{"formula": "alpha-titanium", "case": "+1% biaxial strain in the (10-10) plane", "xc": "optB86b-vdW", "DOS near E_F (about ±0.2 eV) [states/eV per atom]": 1.173, "mean Fermi velocity ⟨v_F⟩ [10⁵ m/s]": 2.641, "Drude plasma energy ħω_p averaged over directions [eV]": 3.840, "⟨ρλ⟩ (orientational average) [10⁻¹⁶ Ω m²]": 11.50, "strain energy [meV atom⁻¹]": 1.908, "half-trace of the in-plane stress tensor (compression negative) [GPa]": 1.799, "measured": "unstrained Ti (P63/mmc): plasma energy 2.52 eV (Drude fit by eye to infrared optical constants)"}
{"formula": "OsInOCl4", "sg": "C2/m", "xc": "r2SCAN+rVV10", "volume per atom [Å³/atom]": 20.7}
{"formula": "NbGa3", "sg": "I4/mmm", "xc": "PBEsol", "computed energy gap [eV]": 0.00}
{"formula": "BeS2Zn", "sg": "P-4m2", "case": "at 3 GPa", "xc": "PET-OMat-S (machine-learned potential)", "volume per atom [Å³/atom]": 16.6}